{"formula": "AuAlSe2", "sg": "P42/m", "xc": "RS-DDH", "calculated band gap [eV]": 4.00}
{"formula": "VNb4", "sg": "C2/m", "xc": "SG4", "calculated band gap [eV]": 0.00}
{"formula": "Rh3Al5", "sg": "P-6m2", "xc": "optB86b-vdW", "calculated band gap [eV]": 0.00}
{"formula": "dinickel boride", "sg": "I4/mcm", "case": "at 8 GPa", "xc": "DFT-LDA", "calculated band gap [eV]": 0.00, "lab value": "Ni2B (I4/mcm) at ambient pressure: band gap = 0 eV (metallic, no gap)"}
{"formula": "BiSbSTe2", "sg": "Cm", "case": "+2% uniaxial strain along [010]", "xc": "HSE06+D3(BJ)", "calculated band gap [eV]": 0.69}
{"formula": "Na2AsF5", "sg": "I4mm", "xc": "SCAN+rVV10", "calculated band gap [eV]": 5.59}
{"formula": "LaMg2Ag4", "sg": "I4/mmm", "xc": "HSE12s", "calculated band gap [eV]": 0.00}
{"formula": "strontium metaniobate", "sg": "C2/m", "xc": "MS0", "calculated band gap [eV]": 4.09, "lab value": "SrNb2O6 (P21/c): band gap = 4.18 eV (powder, UV-vis diffuse reflectance absorption edge)"}
{"formula": "diiron silicide", "sg": "P-3m1", "xc": "AM05", "calculated band gap [eV]": 0.00}
{"formula": "NaAlPH", "sg": "P63mc", "case": "at 10 GPa", "xc": "r2SCAN+D3(BJ)", "calculated band gap [eV]": 2.29}
{"formula": "CsNa2RhCl6", "sg": "R-3", "case": "at 2 GPa", "xc": "LMBJ", "calculated band gap [eV]": 3.14}
{"formula": "CsRb2MnO4", "sg": "I-4", "xc": "DFT (PBEsol)", "calculated band gap [eV]": 1.14}
{"formula": "Sc4GaAs5", "sg": "Imm2", "case": "on the lattice of In4GaAs5", "xc": "LAK", "calculated band gap [eV]": 1.77}
{"formula": "ScTi2Si2", "sg": "P4/mbm", "xc": "DFT (r2SCAN)", "calculated band gap [eV]": 0.00}
{"formula": "CdHgSeTe", "sg": "Pm", "case": "+0.8% uniaxial strain along [001]", "xc": "hybrid DFT (HSE06)", "calculated band gap [eV]": 0.50}
{"formula": "MoAu", "sg": "Pmmn", "case": "on the lattice of TaAu", "xc": "hybrid DFT (HSE06)", "calculated band gap [eV]": 0.00}